compound	symmetry	case	experiment	method	remark	result
CdZn5O6	Cm	-	-	AM05	-	calculated electronic band gap 0.46 eV
Ti3PtSi4	Pm	+2% uniaxial strain along [001]	-	PBEsol	-	longest center-to-vertex distance in the Ti coordination polyhedron 2.768 angstrom
orthorhombic AlBP2	Pmm2	-	-	rev-vdW-DF2	-	crystallographic density Dx 2.165 g/cm³; ⟨dNN⟩ 1.972 angstrom; a-axis lattice constant 3.494 angstrom; lattice constant b 6.880 angstrom; lattice constant c 6.364 angstrom; first-shell ⟨d⟩ at the P site 1.921 angstrom
tetragonal HfN7Ti6	I4/mmm	-	-	GFN1-xTB (tight binding)	-	K0 227 GPa
orthorhombic Ge2NiPt	Pmc21	-	-	PET-OMat-S (machine-learned potential)	-	formation enthalpy -0.38 eV per atom
Mo6GaAs	Pm-3	+2% biaxial strain in the (001) plane	-	PBE	doubtful	average DOS within approximately ±0.2 eV of the Fermi level 0.496 states/eV per atom
orthorhombic Cd3Hg3Mg2Se8	P222	-	-	PET-OMAD-S+D3(BJ) (machine-learned potential)	-	formation enthalpy -0.51 eV per atom
PbGeMo2Te6	R3	+3% biaxial strain in the (0001) plane	-	LDA (VWN)	-	average DOS within approximately ±0.2 eV of the Fermi level 0.591 states/eV per atom; spin polarization near the Fermi level 31.68 %; largest single-site spin moment (m_max) 1.584 μB
cubic CoLa2O6Sn	Fm-3m	external pressure of 2.5 GPa	-	PET-OMat-S (machine-learned potential)	-	atomic volume 13.0 Å³ per atom
tetragonal CdGeS2	I4/mcm	ε_biax = +3.6% in the (001) plane, all other strains zero	-	PBE	-	DOS at the Fermi level 0.368 states/eV per atom
GaTe	-	nanosheet	-	PBE+D3(BJ)	-	E_vac − E_VBM 5.32 eV
trigonal BaHf3O9Sr2	P-3m1	-	-	PBE	doubtful: it includes the strain energy of another functional's geometry	formation enthalpy -3.37 eV per atom
trigonal Ge2SeSnTe2	P-3m1	-	-	PBEsol	-	atomic volume 25.7 Å³ per atom
orthorhombic Bi2NPSr4	Amm2	-	-	r²SCAN	-	atomic volume 30.9 Å³ per atom
BaAg2O2	P-3m1	-	-	SevenNet-0 (machine-learned potential)	doubtful: it relaxed to a cell whose proportions differ from the given one's by over 8%	atomic volume 18.5 Å³ per atom
ZrPtS4	P2/c	-	-	r²SCAN+D3(BJ)-ATM	doubtful: it includes the strain energy of another functional's geometry	formation enthalpy -1.10 eV per atom
hexagonal KMgSb	P63mc	-	-	WC	doubtful: it includes the strain energy of another functional's geometry	formation enthalpy -0.40 eV per atom
tetragonal AlAs2Ga	P-4m2	constrained to the GaAlP2 lattice	-	HSE03	-	calculated minimum direct band gap 1.748 eV
Pb2ZrTiO6	Pmm2	started as Pmm2	-	PBEsol	-	atomic volume 13.6 Å³ per atom
tetragonal CaO6PbZr2	P4/mmm	-	-	SCAN	-	formation enthalpy -3.10 eV per atom
rhombohedral In2NSb	R3m	-	-	PBE	-	atomic volume 24.8 Å³ per atom
LiMg4As3	P-6m2	-	-	PBEsol	-	atomic volume 21.3 Å³ per atom
monoclinic GeO8Si3	C2/m	-	-	GW (G₀W₀@PBEsol)	-	calculated minimum direct band gap 6.611 eV
cubic FeO6Pb2Ta	Fm-3m	-	FeO6Pb2Ta (alloy, R3m): ordered moment = 3.08 μB (for Fe, 10 K, neutron powder diffraction)	PBE+U	-	largest single-site spin moment (m_max) 4.320 μB
rhombohedral FeIr3Sn4	R3	+2.4% equibiaxial strain in (0001)	-	PBEsol	not the ground state	DOS at the Fermi level 0.561 states/eV per atom; spin polarization near the Fermi level -54.85 %; largest single-site spin moment (m_max) 1.778 μB; strain energy per atom 4.871 meV/atom; average in-plane normal stress (+ tensile, − compressive) 1.960 GPa
Zr2MoN3	P-3m1	-	-	PBE	-	average DOS within approximately ±0.2 eV of the Fermi level 0.522 states/eV per atom
rhombohedral HfO6SnZn2	R3	-	-	PBE	-	calculated minimum direct band gap 2.511 eV
monoclinic GeO6SnZn2	C2/m	-1% [001] uniaxial strain	-	PBE	-	conduction-band effective mass 0.22 m_0
AlTaO4	Cmc21	+1.5% biaxial strain in the (001) plane, other dimensions held	-	r²SCAN	-	calculated minimum direct band gap 3.709 eV
monoclinic Al4GeO8	C2/m	-	-	MACE-MPA-0 (machine-learned potential)	-	lowest ω_opt(Γ) (< 0 if imaginary) 156.9 1/cm
trigonal As5Ga4In2Sb	P3m1	uniaxial strain ∥ [11-20]: +2%, transverse dimensions constant	-	r²SCAN	-	strain energy per atom 3.321 meV/atom; uniaxial stress σ (positive in tension) 2.131 GPa
tetragonal Hf3NbO8	P-4m2	-	-	PW91	doubtful: the average over energy may be far from the value at the Fermi level itself, and can even change the other way	average DOS within approximately ±0.4 eV of the Fermi level 0.259 states/eV per atom